Computed values

Compound; Symmetry; System; Method; Remark; Result; observed
Pb2CrO5; C2/m; -; r2SCAN; -; atomic volume 16.2 Å3/atom; volume 15.86 Å³/atom (diffraction)
Al₂NiGd₆; Immm; -; r2SCAN; -; "crystal density 7.21 g cm⁻³; energy relative to competing phases 50 meV per atom; cohesive energy (E_coh) 4.25 eV atom⁻¹; total density of states (TDOS) at EF 0.65 per eV per atom"; -
rubidium perrhenate; I4̄2m; -; optB86b-vdW; -; formation energy per atom -1.98 eV atom⁻¹; RbReO4 (I41/a): formation enthalpy -1108 kJ/mol, or -1.914 eV per atom
NiNdAs; P6₃/mmc; -; PBE; -; "crystal density 7.75 g cm⁻³; energy relative to competing phases -22 meV per atom; total density of states (TDOS) at EF 0.48 per eV per atom"; -
CuNa₃C₄; R3m; start: r²SCAN; GW (G₀W₀@r2SCAN); -; theoretical VBM–CBM gap 4.44 eV; -
LiFe2P2; P-4m2; -; r2SCAN; -; total magnetic moment per atom 0.00 Bohr magnetons per atom; -
Pd₆MoV; P6₃/mmc; -; r2SCAN; -; total magnetic moment per atom 0.01 Bohr magnetons per atom; -
FeTiAs; F4̄3m; -; r2SCAN; -; atomic volume 15.3 Å3/atom; -
TiZrSr₂O₆; Fm3̄m; -; an optimally tuned hybrid (PBE-based); -; "tuned amount of Fock exchange in the short range 24.3 %; Wannier spread Ω of the orbital used for tuning 1.21 Å²"; -
FeCs₂H₅; Cm; -; r2SCAN; -; total magnetic moment per atom 0.00 Bohr magnetons per atom; -
Be₃V₂As; P6₃/mmc; -; r2SCAN; -; "crystal density 5.40 g cm⁻³; cohesive energy (E_coh) 4.24 eV atom⁻¹; total density of states (TDOS) at EF 0.37 per eV per atom"; -
rhenium oxytrichloride; C2/m; -; r2SCAN+rVV10; -; formation energy per atom -1.15 eV atom⁻¹; -
Ca₂Rb₂Cs₃Cl₉; I4/mmm; -; r2SCAN+rVV10; -; atomic volume 35.2 Å3/atom; -
LaAgBiSb; P4/nmm; -; r2SCAN; -; total magnetic moment per atom 0.00 Bohr magnetons per atom; -
CoMnO2; Pna21; -; r2SCAN+U+rVV10; -; atomic volume 12.5 Å3/atom; -
Ba(OH)₂·H₂O; Pm; -; r2SCAN+rVV10; -; theoretical min. direct gap 5.26 eV; -
ScRbCl₃; Imma; -; HSE06; -; electronic band gap at the HSE06 level 0.70 eV; -
TlLi₂CsCl₄; I422; -; r2SCAN; -; atomic volume 26.4 Å3/atom; -
LiPdF3; R3c; -; r2SCAN; -; formation energy per atom -2.08 eV atom⁻¹; -
GaPd₄Ca₂Ge; Pmn2₁; -; PBEsol; -; atomic volume 18.0 Å3/atom; -
Ni₂Rb₂F₇; P4/mmm; -; r2SCAN+U; -; formation energy per atom -2.43 eV atom⁻¹; -
B2 GaRu; -; -; r2SCAN; -; "shear modulus G 103 GPa; Young's modulus (Y) 269 GPa"; -
Pt₄NiCo; C2/m; -; r2SCAN; -; formation energy per atom -0.08 eV atom⁻¹; -
barium zinc tantalate; P6₃/mmc; -; r2SCANh; -; formation energy per atom -3.09 eV atom⁻¹; -
GdRhWO6; P-31c; -; r2SCAN+U; the magnetic order is undecided; total magnetic moment per atom 0.78 Bohr magnetons per atom; -
γ-P3N5; Imm2; -; PBE; -; "crystal density 3.49 g cm⁻³; energy relative to competing phases 93 meV per atom; cohesive energy (E_coh) 4.77 eV atom⁻¹"; density 3.65 g/cm³ (γ)
HgPb₂F₆; P2₁/c; -; PBEsol; -; theoretical min. direct gap 2.47 eV; -
Co₅Ca; P6/mmm; -; PBE; -; atomic volume 14.0 Å3/atom; -
Cu2NiSnS4; C2; -; r2SCAN; -; "largest site-resolved magnetic moment 1.21 μB; saturation magnetization 0.00 T; absolute spin polarisation at the Fermi level 0.0 %; energy of the lowest non-ferromagnetic order relative to the ferromagnetic state -36 meV per magnetic atom"; -
pseudobrookite-type magnesium dititanate; -; -; r2SCAN+U; -; atomic volume 11.4 Å3/atom; volume 11.37 Å³/atom (diffraction)
double perovskite TaLa₂LiO₆; -; -; HSE06; -; atomic volume 13.0 Å3/atom; -
Re₃AgSe₅; P1̄; -; HSE06; -; theoretical VBM–CBM gap 0.73 eV; -